Computed values

Cu (Fm-3m) / AM05 / isotropic shear modulus: 60.9 GPa / isotropic Young's modulus: 163 GPa / isotropic Poisson's ratio: 0.337 / elastic constant C11: 208 GPa / elastic constant C12: 146 GPa / elastic constant C13: 146 GPa [expt.: shear modulus = 48.3 GPa (293 K, isotropic aggregate), Young's modulus = 120 GPa (fcc), Poisson's ratio = 0.35 (annealed), C11 = 168.4 GPa (cubic, single crystal, 298 K), C12 = 121 GPa (single crystal, 300 K)]
orthorhombic CsOH (caesium hydroxide) (Cmc21, no. 36) / vdW-DF2 / volume: 20.6 Å³ per atom
orthorhombic BaZnF4 (barium zinc fluoride) (Cmc21, no. 36) / optB86b-vdW / formation energy: -3.25 eV per atom
tetragonal thallium indium telluride / r²SCANh / formation energy: -0.53 eV per atom
monoclinic BiMnO3 (bismuth manganese trioxide) (C2/c, no. 15) / LAK (remark: without LO-TO splitting) / highest zone-center phonon frequency: 575 cm⁻¹ [expt.: highest zone-centre phonon = 637 cm⁻¹ (at 300 K, by Raman spectroscopy, on a single crystal)]
calomel (mercury monochloride) / r²SCAN-L / volume: 28.6 Å³ per atom [expt.: volume = 27.35 Å³/atom (diffraction)]
LuPd3 (Pm-3m) / RPBE / volume: 17.6 Å³ per atom [expt.: volume = 16.43 Å³/atom (diffraction)]
tetragonal LiAlO2 (lithium aluminium oxide) (P41212, no. 92) / GGA-PBE / longitudinal speed of sound: 7.97 km/s / transverse speed of sound: 4.52 km/s / Debye temperature: 676 K [expt.: LiAlO2 (phase not stated): Debye temperature = 676 K (calorimetric, low-temperature heat capacity)]
pyrite cobalt disulphide / optB88-vdW / net magnetic moment: 0.33 μB per atom [expt.: saturation moment per atom = 0.2933 μB (single crystal, 4.2 K, magnetization)]
tetragonal Na2OSb2Ti2 (I4/mmm, no. 139) / optB86b-vdW / net magnetic moment: 0.00 μB per atom
wittichenite (BiCu3S3) / optB86b-vdW (remark: without LO-TO splitting) / highest zone-center phonon frequency: 345 cm⁻¹ [expt.: BiCu3S3 (P212121): highest zone-centre phonon = 331 cm⁻¹ (film, Raman)]
O'3-NaNiO2 (C2/m) / LAK / volume: 10.0 Å³ per atom [expt.: volume = 9.98 Å³/atom (diffraction)]